Simulation summary

Compound	Space group	Case	Functional	Remark	Result	expt.
Ni5Cu3In4	P3m1	Sn substituting for In (next to 3 Cu, 3 In and 8 Ni), 1 in 12	r²SCAN	-	electronic DOS in a window of about ±0.4 eV centered on the Fermi energy 0.533 states/eV per atom	-
SrScP	P4/nmm	(100) facet, 4.2 Å thin film	MS1	-	electron work function 3.09 eV	-
RuPb8	P-62m	-	MACE-MPA-0 (machine-learned potential)	-	polycrystalline shear modulus in the Voigt-Reuss-Hill approximation 8.62 GPa; Young's modulus E in the Hill approximation 24.14 GPa; C11 50.67 GPa; C12 35.93 GPa; C13 34.76 GPa; C33 48.32 GPa	-
K3NaH4	Pm-3m	-	GGA-PBEsol	-	polycrystalline shear modulus in the Voigt-Reuss-Hill approximation 12.54 GPa; Young's modulus E in the Hill approximation 30.13 GPa; Poisson's ratio ν_H in the Hill approximation 0.201; longitudinal acoustic velocity (polycrystalline average) 4.726 km s⁻¹; S-wave velocity of the polycrystalline material 2.891 km s⁻¹; Debye temperature from elastic wave velocities 350.3 K	-
Zr2Fe3Ni	R-3m	neutral Fe-on-Zr antisite, 24-atom cell	mBEEF	not the ground state	electronic DOS in a window of about ±0.4 eV centered on the Fermi energy 0.897 states/eV per atom; electron spin polarization in an energy window around E_F -44.90 %; total spin magnetic moment of the cell 23.21 μ_B; max. atomic spin moment m_s 2.783 μ_B	-
SrAl	Cmcm	-	HSE	-	electronic DOS in a window of about ±0.4 eV centered on the Fermi energy 0.613 states/eV per atom	-
TiNbMo	P3m1	-	PET-OMAD-S (machine-learned potential)	-	V/N 16.2 Å^3/atom	-
HfTi4NbN6	P4mm	V substituting for Hf, 1 in 4	r²SCAN	-	length of lattice vector a 3.047 Å; cell parameter along the c axis 12.92 Å; mean dopant-site bond length (CN = 6) 2.149 Å; relative change in mean atomic volume -1.444 %	-
Ag9Cu3Sn4	Pm	Sb(Sn) defect (site 4 of 4), 1-in-8 replacement	r2SCAN+SOC	doubtful: it includes the strain energy of another functional's geometry	ΔE_sub 0.10 eV	-
BaTl2S2	R-3m	-	DD-r2SCANH	-	calculated band-gap energy 2.62 eV	-
Sc4Pd2AuGa	R-3m	Sn substituting for Ga, 1 in 4	r²SCAN	-	ΔE_sub 0.10 eV	-
BaPtZn	P-6m2	(11-20) facet, 17.5 Å thin film	HSE	-	electron work function 2.70 eV	-
Ca4Zn3Sn	R-3m	(10-10) surface, 7.5 Å film	GGA-PBEsol	-	calculated band-gap energy 0.00 eV	-
alpha-uranium(VI) oxide	P-3m1	-	N12-SX	-	calculated band-gap energy 3.65 eV	UO3 (P-3m1): band gap 2.26 eV (film, UV-vis spectroscopy)
uranium trialuminide (UAl3)	Pm-3m	-	MS-PBEl	not the ground state	magnetic moment 0.58 μB per atom	-
rhombohedral BiAlO3	R3c	Zr substituting for Al, 1 in 8	LDA	doubtful: it includes the strain energy of another functional's geometry	ΔE_sub 0.99 eV	-
Pt2CuZn	I4/mmm	(100) facet, 9.9 Å thin film	LDA	-	electron work function 5.32 eV	-
Sc2NbZn	P4/mmm	-	r2SCAN+SOC	-	calculated band-gap energy 0.00 eV	-
CdZn3S3Se	P3m1	neutral Vac(S) defect (next to 3 Cd and 1 Zn), 32 atoms per supercell, pure elements as reference	TM	doubtful: it includes the strain energy of another functional's geometry	E_form 2.19 eV	-
Ba3Hf2O7	I4/mmm	Sr(Ba) defect (9-fold site), 1-in-6 replacement	HSE	doubtful: it includes the strain energy of another functional's geometry	ΔE_sub 0.09 eV	-
Ag4CuZn5	P4/mmm	(101) surface, 11.5 Å film	HSE	-	electron work function 4.21 eV	-
PtAu	Cmmm	(100) facet, 5.6 Å thin film	r²SCAN	-	electron work function 5.09 eV	-
Rh4Co5	I4/mmm	(100) surface, 7.7 Å film	WC	-	electron work function 4.32 eV	-
Fe5Pt4Pd	P4/mmm	(101) facet, 10.6 Å thin film	r²SCAN	-	surface energy per unit area 2.13 J m-2	-
Y2AgSe	Cmcm	(001) surface, 4.1 Å film	HISS	-	electron work function 3.15 eV	-
Cs2Ga2AsPO	Cm	-	OFR2	-	electron effective mass 0.32 m₀	-
Fe7Co	Pmmm	-	r²SCAN	-	electronic DOS in a window of about ±0.4 eV centered on the Fermi energy 0.606 states/eV per atom; electron spin polarization in an energy window around E_F -54.23 %; max. atomic spin moment m_s 2.896 μ_B	-
MnNi2Zn	I4/mmm	(100) surface, 5.6 Å film	HSE12s	doubtful: it includes the strain energy of another functional's geometry	surface energy per unit area 0.96 J m-2	-
MgIn8	-	(001) film, about 10 Å thick	HSE	-	calculated band-gap energy 0.00 eV	-
BeCN2	I-4m2	-	HSE	-	calculated band-gap energy 5.07 eV	-
Ca2TiRh4As3	P-4m2	neutral Rh(i) defect, 30 atoms per supercell, pure elements as reference	HSE	doubtful: it includes the strain energy of another functional's geometry	E_form 0.94 eV	-
La2Pd4Ga3Al	P-4m2	neutral Vac(Ga) defect (4-fold site), 30-atom supercell	r²SCAN	-	electronic DOS in a window of about ±0.4 eV centered on the Fermi energy 0.658 states/eV per atom	-